Calculated properties

compound; symmetry; system; functional; remark; work function [eV]; experimental value
hexagonal Na₂MgPb; P6₃/mmc; (10-10)-oriented surface, 8.9 Å slab; PBE; -; 3.08; -
B2 ZrRu; -; (110)-oriented surface, 9.1 Å slab; r²SCAN; -; 4.29; -
3R graphite (carbon); -; two-dimensional (2D) nanosheet, N = 2 layers; LDA; doubtful; 4.51; C (graphene, P63/mmc): work function 4.6 eV (monolayer)
Ta2Nb2C3; R3m; (11-20) surface, 4.7 Å film; PBE; -; 3.90; -
trigonal Hf₃CN₂; P-3m1; (10-10)-oriented surface, 8.3 Å slab; LDA; -; 4.07; -
tetragonal La₂Bi; I4/mmm; (100)-oriented surface, 6.9 Å slab; PBEsol; -; 2.88; -
HfSnS₂SeTe; -; two-dimensional (2D) nanosheet; PBE; doubtful; 5.23; -
tetragonal Ni₃Fe; I4/mmm; (100)-oriented surface, 7.1 Å slab; PBE; -; 4.68; -
1T-titanium(IV) selenide; -; two-dimensional (2D) nanosheet, N = 3 layers; PBEsol; -; 5.41; -
ZrTiSi2; Pmn21; (010) surface, 6.7 Å film; PBEsol; -; 2.74; -
B20 manganese silicide; -; (001)-oriented surface, 8.9 Å slab; r²SCAN; doubtful; 4.44; -
monoclinic Fe₃CoNi₂; C2/m; (010)-oriented surface, 3.6 Å slab; PBE; -; 4.60; -
VReSi₄; -; film with its surfaces parallel to the (100) planes, approximately 8 Å in thickness, {001}-oriented in the parent tetragonal frame, germanium in place of the outermost silicon; PBE; -; 4.42; -
NaFeAs; P4/nmm; (100) surface, 7.7 Å film; PBEsol; doubtful; 3.23; NaFeAs (P4/nmm): work function 2.45 eV (on the (001) face, by laser photoemission, on a cleaved crystal)
ordered Ta₀.₅Nb₀.₅Tc; -; film with its surfaces parallel to the (110) planes, thickness t ≈ 9 Å; rev-vdW-DF2; -; 4.86; -
monoclinic Nb₃Mo₄; C2/m; (001)-oriented surface, 7.1 Å slab; r²SCAN+rVV10; -; 3.70; -
monoclinic ZrMoSe₂Te₂; Pm; two-dimensional (2D) nanosheet, layer number N = 1; LDA; -; 5.05; -
monoclinic TiSiGe; C2/m; (100)-oriented surface, 13.7 Å slab; LDA; -; 4.36; -
FeB-type titanium monosilicide; Pnma; (001)-oriented surface, 9.9 Å slab; BLYP; -; 3.44; -
tetragonal VNbO₄; P-42₁m; (100)-oriented surface, 7.0 Å slab; PBEsol; -; 5.22; -
orthorhombic PdNiSi₂; Pmn2₁; (100)-oriented surface, 6.8 Å slab; r²SCAN; -; 4.67; -
monoclinic CoV₂Se₄; C2/m; (010)-oriented surface, 6.7 Å slab; LDA; -; 5.04; -
tetragonal YPt₂Ga₂; I4/mmm; (100)-oriented surface, 4.1 Å slab; PBE; -; 4.09; -
orthorhombic nickel monogermanide; Pnma; (100)-oriented surface, 10.8 Å slab; PBEsol; -; 4.70; -
tetragonal CoRuGeSi; P4mm; (110)-oriented surface, 8.8 Å slab; rev-vdW-DF2; -; 4.94; -
tetragonal CoCuAl₂; P4/mmm; (110)-oriented surface, 8.0 Å slab; PBEsol; -; 4.79; -
tetragonal LaI₂ (lanthanum diiodide); I4/mmm; two-dimensional (2D) nanosheet, N = 3 layers; PBEsol+D3(BJ); -; 3.90; -
trigonal Pd₃CuSn₄; P-3m1; (10-10)-oriented surface, 3.6 Å slab; PBE; -; 4.42; -
Al (aluminium); -; film with its surfaces parallel to the (001) planes, about 10 Å thick, with indium in place of the outermost aluminum; PBEsol+SOC; doubtful; 3.85; -
ordered Hf₀.₂₅Ti₀.₇₅; -; film with its surfaces parallel to the (0001) planes, thickness t ≈ 9 Å; LDA; -; 4.59; -
hexagonal TiSSe; P6₃mc; two-dimensional (2D) nanosheet, N = 3 layers; optB88-vdW; doubtful; 5.61; -
rhombohedral TiTaCN; R3m; (11-20)-oriented surface, 7.7 Å slab; PBE; -; 3.27; -